Computed values

Calculations on the (111) surface of Al2Ti [Fm-3m] (10.7 Å film) with vdW-DF-cx (remark: doubtful: the cells may differ in a second way, such as a distortion that only some of them made, so their differences needn't come from the stated change) yield a DOS near EF (about ±0.2 eV) of 1.065 states/eV per atom.

With DFT-PBE, we obtain for AuCu3 [R-3m] a calculated VBM–CBM gap of 0.00 eV. Experimentally, AuCu3 (phase not stated) has a band gap of 0 eV (metallic, no gap).

With DFT-PBEsol, we obtain for a neutral Mg vacancy (site 1 of 2) in Mg2GeSiO6 [R3] (40-atom cell, from the pure elements) a defect formation enthalpy ΔHf of 8.74 eV.

With PBE0@PBE, we obtain for neutral interstitial oxygen (O_i) in AlAsO4 [I-4] (30-atom cell) a calculated max. energy gap near EF of 5.794 eV and a calculated gap between the highest occupied and lowest unoccupied levels of 5.794 eV.

Calculations on a two-dimensional (2D) nanosheet of BiAs2Sb3Se4Te5 with DFT (LDA) (remark: doubtful) yield an IP of 4.98 eV.

Calculations on a gallium-for-lead substitution (Ga_Pb) in PbMgSeTe [R3m] (1 in 7) with DFT-r2SCAN yield a ΔE_sub of 1.00 eV.

With DFT-PBEsol, we obtain for Na3AgTa2Sb2O12 [R3] (remark: doubtful: it includes the strain energy of another functional's geometry) a mixing energy relative to Ag2TaSbO6 and Na2TaSbO6 in the R-3 structure of -1.402 meV atom⁻¹.

With DFT-r2SCAN, we obtain for InGa2SbAs2 (11-20) [P3m1] (10.7 Å film) (remark: doubtful: it includes the strain energy of another functional's geometry) a specific surface energy of 0.55 J/m².

Calculations on AlWMo (100) [I4mm] (8.1 Å film) with DFT-r2SCAN yield a workfunction of 4.05 eV.

Calculations on the (11-20) surface of BaSi2 [P6/mmm] (16.4 Å film) with DFT-r2SCAN yield a DOS near EF (about ±0.2 eV) of 0.395 states/eV per atom.

With DFT-PBEsol, we obtain for a two-dimensional (2D) nanosheet of Bi6Sb2SeS11 a mean NN distance of 2.710 angstrom, a thickness d from the bottommost to the topmost atom of 6.706 angstrom, a lattice parameter a of 7.922 angstrom, a length of lattice vector b of 13.77 angstrom, an avg. distance from Se to its 3 NNs of 2.961 angstrom and an avg. distance from S to its 3 NNs of 2.761 angstrom.

With r2SCAN+D3(BJ), we obtain for a sheet of SnSSe [P63mc] (2 layers) a calculated VBM–CBM gap of 1.13 eV. Experiment gives SnSSe (alloy, P-3m1) a band gap of 1.59 eV (nanostructure, diffuse reflectance).

With rev-vdW-DF2, we obtain for a neutral Mo-on-Te antisite in Mo2S3Te [P3m1] (24-atom cell) a net spin magnetic moment per cell of 1.996 μ_B and a largest on-site spin moment of 1.305 μ_B.

Calculations on a neutral In vacancy in Sc5In2N7 [C2/m] (28-atom cell, from the pure elements) with PET-OMat-S+D3(BJ) (machine-learned potential) yield a defect formation enthalpy ΔHf of 4.84 eV.

Calculations on a neutral missing sulfur atom (v_S) (3-fold site) in a sheet of Sc4S3Se3 (20-atom cell) with WC (remark: doubtful) yield a workfunction of 4.68 eV.

Calculations on a two-dimensional (2D) nanosheet of Ge2SbAlS5 [P3m1] (2 layers) with DFT (LDA) (remark: doubtful) yield a workfunction of 4.49 eV.